ordered In$_{0.25}$Al$_{0.75}$N (Cm) was studied in TASK, where its computed band gap equals 3.50 eV. HfTeO5 (P21/c) (wavelength: 193, thickness: 2000, diameter: 80, bias: 5, gap: HSE06, bands: semilocal) was studied in AMSET (on r2SCAN's bands), where its μ$_{e}$ in the photodiode equals 28.0 cm² V⁻¹ s⁻¹ and its hole mobility in the photodiode equals 4.8 cm² V⁻¹ s⁻¹. Within r2SCAN, ordered AlSb$_{0.125}$As$_{0.875}$ (F$\bar{4}$3m) is found to have a r2SCAN electronic dielectric constant of 8.53. Ca6SnO8 (Fm-3m) was studied in HSE06, where its computed band gap equals 4.92 eV. Zr$_{5}$VSb$_{2}$ (I4/mcm) was studied in r2SCAN, where its bulk modulus equals 105 GPa. The (131) surface of SrAgGe2 (Cmcm) was studied in r2SCAN, where its E$_{surf}$ equals 0.64 J/m2. Within r2SCAN, hardystonite (Ca$_{2}$ZnSi$_{2}$O$_{7}$) is found to have a magnetic moment per atom of 0.00 μB/atom. The (11$\bar{2}$0) surface of Li$_{4}$OsH$_{6}$ (R$\bar{3}$c) was studied in r2SCAN, where its E$_{surf}$ equals 0.54 J/m2. ZnInAsTe (R3m) (temperature: 300, mass of: In, mass: 65.4) was studied in Boltzmann equation in r2SCAN+rVV10, with In's mass set to 65.4, where its r2SCAN Boltzmann-transport lattice thermal conductivity κ$_{lat}$ at 300 K, averaged over x, y and z, with the mass of one element artificially changed equals 11.42 W m⁻¹ K⁻¹, its largest principal value of the r2SCAN BTE lattice thermal conductivity tensor at 300 K with the mass of one element artificially altered equals 11.98 W m⁻¹ K⁻¹, its lattice thermal conductivity along the least conductive direction at 300 K (BTE, r2SCAN, one element's atomic mass modified) equals 10.29 W m⁻¹ K⁻¹, its ratio of maximum to minimum directional lattice thermal conductivity at 300 K from the Boltzmann transport equation with r2SCAN and an altered atomic mass for one element equals 1.16, its direction-averaged κ$_{L}$ at 300 K without isotope scattering (r2SCAN phonon BTE, modified atomic mass for one element) equals 11.63 W m⁻¹ K⁻¹ and its mean fractional linewidth ⟨Γ/ω⟩ at T = 300 K from the phonon BTE (r2SCAN, one element assigned a different mass) equals 1.19 %. TlHfSe$_{2}$ (P$\bar{3}$m1) was studied in r2SCAN+rVV10, where its transport spin polarisation P$_{t}$ (negative for minority spin) equals 0.00 %, its root mean square Fermi velocity equals 5.67 10⁵ m/s, its lowest intraband plasma frequency over all polarization directions equals 2.73 eV, its ρλ product equals 20.9 10⁻¹⁶ Ω m², its resistivity–mean free path product along the most favorable axis equals 17.4 10⁻¹⁶ Ω m² and its resistivity × electron MFP, worst axis equals 35.0 10⁻¹⁶ Ω m². LiNbO3-type FeInO$_{3}$ was studied in r2SCAN, where its heat of formation equals -1.72 eV per atom. CsNb(PO4)2 (C2/m) was studied in r2SCAN, where its mass per unit volume equals 3.40 g/cm3, its ΔE vs. competing phases equals -23 meV atom⁻¹ and its cohesive energy (E$_{coh}$) equals 5.67 eV per atom. Ag$_{2}$HgGeTe$_{3}$Se (Cm) was studied in r2SCAN+rVV10, where its bulk modulus equals 38 GPa. Within r2SCAN, V$_{8}$Mo$_{4}$Cr (C2/m) is found to have a r2SCAN Fermi-surface spread of the superconducting gap Δ$_{k}$, including any spin-orbit correction of 31 %, a clean-limit London penetration depth (r2SCAN, with any spin-orbit correction) of 54 nm, a ξ$_{0}$ (clean limit, r2SCAN + any SOC correction) of 65 nm, a λ$_{ep}$⟨(ħω)²⟩ of 388 meV² and an ω$_{log}$ (r2SCAN, with any SOC correction) of 19.5 meV. Li$_{2}$Al$_{2}$CrSbO$_{8}$ (Cm) was studied in r2SCAN+U, where its volume equals 9.6 Å^3/atom. Within PBEsol, ScNiAl$_{2}$ (Cmcm) is found to have a mass per unit volume of 4.20 g/cm3, a ΔE vs. competing phases of -47 meV atom⁻¹ and a D(E$_{F}$) of 0.44 per eV per atom. Within r2SCAN, CaRhAs$_{2}$ (Pnma) is found to have an intrinsic coherence length ξ$_{0}$ from r²SCAN of 828 nm, a clean-limit London penetration depth (r2SCAN) of 78 nm, an electron–phonon coupling constant times mean square phonon energy in r2SCAN of 137 meV² and an α²F-weighted log-average phonon energy from r2SCAN of 15.1 meV. YMoO$_{3}$ (Pnma) was studied in HSE06+D3, where its heat of formation equals -2.73 eV per atom. Within r2SCAN, TmGaO$_{3}$ (P6$_{3}$cm) is found to have a mass per unit volume of 8.04 g/cm3 and a ΔE vs. competing phases of 15 meV atom⁻¹. DyNbO4 (I41/a) was studied in DD-r2SCANH (remark: 4f levels left out), where its smallest vertical gap relative to the band gap E$_{g}$, both from DD-r2SCANH equals 0.18 eV. Ba$_{2}$U$_{2}$O$_{7}$ (Imma) was studied in Meep, on r2SCAN with the gap of HSE06, where its extinction ratio of the wire grid at 193 nm equals 17.1 dB and its wire-grid transmittance T at λ = 193 nm equals 30 %. Within Meep, on r2SCAN, ZrPdSb (Pnma) is found to have an extinction ratio of the wire grid at 248 nm of 30.8 dB and a wire-grid transmittance T at λ = 248 nm of 44 %. Mg2CdTe3 (Imm2) (temperature: 600, bands: hse06, carriers: electrons, doping: 19) was studied in strained cells' levels (r2SCAN, without spin-orbit coupling), where its electron deformation potential equals 4.0 eV. Sm$_{6}$RuO$_{12}$ (R$\bar{3}$) was studied in r2SCAN (remark: 4f moments left out; the magnetic order is undecided), where its maximum local moment m$_{max}$ equals 1.10 μ_B, its net magnetization equals 0.08 T and its lowest energy among non-FM spin configurations, referenced to FM equals 1 meV per magnetic atom. Cu$_{3}$Sn (Cmcm) was studied in r2SCAN, where its volume equals 14.0 Å^3/atom. In the lab, it shows a volume of 14.29 Å³/atom (293 K, diffraction). Mn$_{6}$RuRh (P4/mmm) (j: 0.58, double counting: fixed, bands: r2scan, kelvin: 600) was studied in r2SCAN+DMFT at 600 K with J = 0.58 eV and a fixed double counting, where its relative change in ρ at one-tenth of the assumed scattering rate equals 27 % and its electronic thermal conductivity κ$_{e}$ in the paramagnetic state at 600 K from DMFT equals 31.3 W m⁻¹ K⁻¹. Within r2SCAN, Cu2In2TeS3 (C2) is found to have a lattice thermal conductivity κ$_{a}$ at 300 K from r2SCAN BTE calculations of 6.36 W m⁻¹ K⁻¹, a lattice thermal conductivity along the b axis at 300 K (BTE, r2SCAN) of 6.00 W m⁻¹ K⁻¹, a κ$_{L}$ along c at 300 K (r2SCAN-BTE) of 6.65 W m⁻¹ K⁻¹, a r2SCAN BTE mean free path Λ$_{50}$ at 50% thermal conductivity accumulation at 300 K of 136.7 nm, a r2SCAN-BTE orientationally averaged lattice thermal conductivity at 300 K in the isotopically pure limit of 6.33 W m⁻¹ K⁻¹ and a 4-phonon to total scattering rate ratio for heat-carrying modes (phonon BTE, r2SCAN, 300 K) of 16.4 %. Within HSE06, KBrO$_{4}$ (Pnma) is found to have a volume of 17.4 Å^3/atom. Experiment gives it a volume of 16.50 Å³/atom (diffraction). Mn$_{7}$(PO$_{4}$)$_{6}$ (P$\bar{1}$) was studied in Boltzmann equation in r2SCAN+U (remark: without scattering by spins), where its κ$_{lat}$ anisotropy (most conductive over least conductive direction) at T = 300 K calculated with r2SCAN+U equals 1.99, its smallest principal value of the r2SCAN+U lattice thermal conductivity tensor at 300 K equals 0.86 W m⁻¹ K⁻¹ and its orientation-averaged phonon thermal conductivity at T = 300 K from r²SCAN+U Boltzmann transport calculations equals 1.31 W m⁻¹ K⁻¹. Within HSE06, on the structure from r2SCANh, of the electrons alone, at long wavelengths, Dy(OH)$_{2}$Br (P2$_{1}$/m) is found to have a refractive index n (HSE06) of 1.868 and a birefringence at the HSE06 level of 0.083. Cu2BeSiTe4 (I-42m) was studied in HSE06+D3, where its computed band gap equals 0.91 eV. Within r2SCAN, Sr3Pt2Sn2 (Pbcm) is found to have a heat of formation of -0.93 eV per atom.